Simulation summary

Crystal; Symmetry; Case; Theory; Calculated band gap [eV]; lab value
Mg4SnSi3N8; P3m1; -; HSE06+D3(BJ)-ATM; 2.12; -
2H beta-GaSe; -; ultrathin sheet, 1-layer slab; LDA; 1.86; GaSe (P63/mmc): band gap 3.5 eV (film, doped, 1 layer, 77 K, scanning tunnelling spectroscopy)
GeCSi10; Cm; -; PBE0@PBE; 1.51; -
Sr2MgH6; P-3m1; (10-10) surface plane, 9.4 Å thick film; PBE0@PBE; 3.07; -
VO2; -; film with its surfaces parallel to the (001) planes, ca. 7 Å thick, outermost vanadium exchanged for titanium; LDA; 0.00; -
ZnAl2; P-3m1; -; r²SCAN+D4; 0.00; -
SnBiSbTe4; R3m; ultrathin sheet, 2 layers thick; SCAN; 0.46; -
MgCd2SeTe2; P3m1; (11-20) surface plane, 8.9 Å thick film; HSE06@PBE; 2.43; -